First-principles data

Q: What does revTPSS give for RuNi [Pm$\bar{3}$m, No. 221] (remark: doubtful: it includes the strain energy of another functional's geometry)?
A: The formation energy per atom is 0.28 eV per atom.

Q: What does DFT-LDA give for PbBi$_{2}$TiO$_{6}$ [R3, No. 146]?
A: The m$_{h}$* (harmonic average over directions) is 0.864 m_0.

Q: What does GGA-PBE give for CdZnNI [R3m]?
A: The formation energy per atom is 0.24 eV per atom.

Q: What does PET-OMAD-S+D3(BJ) (machine-learned potential) give for Ba$_{3}$TiO$_{5}$ [I4/mcm, No. 140] (ε$_{biax}$ = -1% in the (110) plane)?
A: The elastic strain energy is 1.471 meV/atom and the ⟨σ$_{∥}$⟩ (tension positive) is -1.453 GPa.

Task: estimate the PBE+D3(BJ) result for Ca2PI [R-3m] (-1.2% uniaxial strain along [11-20]).
Answer: calculated minimum direct band gap 1.735 eV

Task: estimate the GGA-PBEsol result for ordered Ge$_{0.5}$Si$_{0.5}$O$_{2}$ [P2$_{1}$, No. 4] (ε$_{biax}$ = +0.75% in the (001) plane).
Answer: elastic strain energy 0.070 meV/atom and ⟨σ$_{∥}$⟩ (tension positive) 0.355 GPa

Task: estimate the GGA-PBEsol result for a freestanding sheet of FeCrO$_{4}$ (-1.5% in-plane uniaxial strain perpendicular to the shortest lattice vector).
Answer: in-plane strain perpendicular to the loading direction 0.855 %

Task: estimate the rev-vdW-DF2 result for SnMgS$_{2}$ [P4mm, No. 99].
Answer: calculated minimum direct band gap 1.184 eV

Task: estimate the r²SCAN result for NbW$_{2}$Ge$_{6}$ [C222, No. 21] (remark: doubtful: it includes the strain energy of another functional's geometry).
Answer: formation energy per atom 0.03 eV per atom

Q: What does PET-OMat-S (machine-learned potential) give for FeNiB$_{2}$ [Amm2, No. 38] (+1% equibiaxial strain in (001), other strain components zero)?
A: The elastic strain energy is 2.836 meV/atom and the ⟨σ$_{∥}$⟩ (tension positive) is 5.471 GPa.

Q: What does HSE06@PBE give for BN [P$\bar{6}$m2, No. 187] (uniaxial strain ∥ [11$\bar{2}$0]: +0.5%)?
A: The calculated minimum direct band gap is 5.814 eV.
In the lab, BN (hexagonal (layered), P63/mmc) shows a smallest direct gap of 6.42 eV (film, 300 K, photocurrent excitation spectroscopy).

Q: What does rev-vdW-DF2 give for CdI2-type CoBr$_{2}$ (NSP calculation)?
A: The total energy with respect to the ferromagnetically initialised solution is 203.6 meV per Co atom.

Q: What does GGA-PBE give for MnPd3 [Pm-3m]?
A: The net spin moment is 1.09 μB/atom.

Task: estimate the PET-OMat-S (machine-learned potential) result for LiMnSb2 [P4/nmm] (remark: without LO-TO splitting).
Answer: highest phonon wavenumber at q = 0 (without LO–TO splitting) 220 cm^-1

Q: What does GGA-PBEsol give for CsBiMo$_{2}$O$_{8}$ [P$\bar{3}$m1, No. 164]?
A: The volume per atom is 21.8 Å³/atom.

Q: What does r2SCAN+rVV10 give for Be$_{2}$RuPt [P4/mmm, No. 123]?
A: The DOS near E$_{F}$ (about ±0.2 eV) is 0.572 states/eV per atom and the Fermi velocity averaged over the Fermi surface is 5.164 10⁵ m/s.

Task: estimate the GW (G0W0@LDA) result for ZrTiO4 [Cmmm].
Answer: calculated minimum direct band gap 3.925 eV
As measured, ZrTiO4 (alloy, Pbcn) has a band gap of 3.65 eV (diffuse reflectance at room temperature).

Task: estimate the revPBE+D3(BJ) result for ordered InGa$_{0.5}$Al$_{0.5}$Se$_{3}$ [P$\bar{6}$m2, No. 187].
Answer: lowest ω$_{opt}$(Γ) (< 0 if imaginary) -112.1 cm^-1

Task: estimate the GGA-PBE result for Mo$_{6}$C$_{5}$ [C2/m, No. 12] (ε$_{biax}$ = +1.6% in the (001) plane).
Answer: longest C–X distance (X = first-shell neighbor) 2.270 Å and (001) out-of-plane strain -1.150 %

Q: What does GGA-PBEsol give for RuCuAl$_{2}$ [P4/mmm, No. 123] (remark: without LO-TO splitting)?
A: The highest phonon wavenumber at q = 0 (without LO–TO splitting) is 420 cm^-1.

Task: estimate the GGA-PBEsol result for a freestanding sheet of PbGeAs$_{2}$ (remark: doubtful).
Answer: IP 4.05 eV

Task: estimate the DFT-LDA result for InPS$_{2}$Te$_{2}$ [C2, No. 5] (ε$_{biax}$ = -3% in the (001) plane) (remark: doubtful: the gap is so narrow that the bands may be inverted).
Answer: CBM effective mass 0.35 m_0

Q: What does GGA-PBE give for MnGe$_{3}$S$_{2}$Se$_{2}$ [Imm2, No. 44]?
A: The largest single-site spin moment (m$_{max}$) is 4.315 μ_B.

Task: estimate the GGA-PBEsol result for SnSi5C6 [P3m1].
Answer: volume per atom 11.2 Å³/atom

Q: What does GGA-PBE give for Cu2HOI [Pnma]?
A: The calculated minimum direct band gap is 0.425 eV.

Task: estimate the PBE+SOC result for a freestanding sheet of NaGaSSe.
Answer: DOS near E$_{F}$ (about ±0.2 eV) 1.380 states/eV per atom

Task: estimate the GGA-PBE result for HfNi$_{4}$Ge$_{2}$ [P4$_{2}$/mnm, No. 136].
Answer: net spin moment 0.00 μB/atom

Task: estimate the rigid-ion Morse (force field) result for ordered SrZr$_{0.5}$Ti$_{0.5}$O$_{3}$ [I4/m, No. 87].
Answer: volume per atom 13.1 Å³/atom

Q: What does GGA-PBE give for SrMgCuBi$_{2}$ [P3m1, No. 156]?
A: The DOS near E$_{F}$ (about ±0.2 eV) is 0.463 states/eV per atom.

Task: estimate the GGA-PBEsol result for ordered W$_{0.5}$Mo$_{0.5}$S$_{1.5}$Se$_{0.5}$ [P3m1, No. 156] (ε$_{biax}$ = -0.5% in the (0001) plane).
Answer: calculated minimum direct band gap 1.679 eV

Task: estimate the r²SCAN result for Al2Zr2O7 [C2/m] (at 8 GPa).
Answer: m$_{h}$* (harmonic average over directions) 1.598 m_0

Task: estimate the GGA-PBE result for ordered Ga$_{0.5}$Al$_{0.5}$As$_{0.5}$Sb$_{0.5}$ [P3m1, No. 156] (uniaxial strain ∥ [0001]: -0.8%).
Answer: cell parameter a 4.216 Å, lattice parameter c 6.895 Å, density 4.590 g/cm³, mean distance to the closest neighbouring atom 2.538 Å, d$_{min}$(Sb–first shell) 2.624 Å and longest Sb–X distance (X = first-shell neighbor) 2.690 Å